{"compound": "Al4NiPtAgRu", "space_group": "#47", "method": "PBEsol", "remark": "without LO-TO splitting", "top zone-centre optical mode [cm-1]": 410}
{"compound": "Sn2AlNi9", "space_group": "#123", "method": "MACE-MPA-0 (machine-learned potential)", "remark": "without LO-TO splitting", "top zone-centre optical mode [cm-1]": 294}
{"compound": "CO2", "space_group": "#136", "system": "at a pressure of 2 GPa", "method": "HSE06+D3", "remark": "without LO-TO splitting", "top zone-centre optical mode [cm-1]": 2436, "experiment": "CO2 (alpha-CO2 (cubic), Pa-3): highest zone-centre phonon = 2344 cm⁻¹ (film, 65 K, infrared transmission spectroscopy)"}
{"compound": "La2Te2HF", "space_group": "#187", "method": "PBEsol", "remark": "without LO-TO splitting", "top zone-centre optical mode [cm-1]": 849}
{"compound": "Mn5WTi4", "space_group": "#123", "method": "r2SCAN", "remark": "doubtful; without LO-TO splitting", "top zone-centre optical mode [cm-1]": 306}
{"compound": "MgLi3O", "space_group": "#221", "method": "PBEsol", "remark": "without LO-TO splitting", "top zone-centre optical mode [cm-1]": 423}
{"compound": "In2SnSe", "space_group": "Pmn21", "method": "PET-OMAD-S (machine-learned potential)", "remark": "without LO-TO splitting", "top zone-centre optical mode [cm-1]": 187}
{"compound": "antiperovskite CuFe3N", "method": "PET-OMat-S (machine-learned potential)", "remark": "without LO-TO splitting", "top zone-centre optical mode [cm-1]": 595}
{"compound": "Pt2Ru3Sc6", "space_group": "#71", "method": "PET-OMat-S (machine-learned potential)", "remark": "without LO-TO splitting", "top zone-centre optical mode [cm-1]": 283}
{"compound": "GaAlCuY", "space_group": "#36", "method": "PET-OMat-S (machine-learned potential)", "remark": "without LO-TO splitting", "top zone-centre optical mode [cm-1]": 312}
{"compound": "PbCuAu2Te4", "space_group": "#121", "method": "PET-MAD-S 1.6 (machine-learned potential)", "remark": "without LO-TO splitting", "top zone-centre optical mode [cm-1]": 178}
{"compound": "AuHf5", "space_group": "#12", "method": "PBEsol", "remark": "without LO-TO splitting", "top zone-centre optical mode [cm-1]": 149}
{"compound": "CsClF2", "space_group": "#194", "method": "PBEsol", "remark": "without LO-TO splitting", "top zone-centre optical mode [cm-1]": 573}
{"compound": "PbSe3", "space_group": "#11", "method": "LDA", "remark": "without LO-TO splitting", "top zone-centre optical mode [cm-1]": 323}
{"compound": "Cu8Co", "space_group": "I4/mmm", "method": "EAM (force field)", "remark": "without LO-TO splitting", "top zone-centre optical mode [cm-1]": 227}
{"compound": "Ca2MgAg4Al3", "space_group": "P-4m2", "method": "MACE-MPA-0 (machine-learned potential)", "remark": "without LO-TO splitting", "top zone-centre optical mode [cm-1]": 268}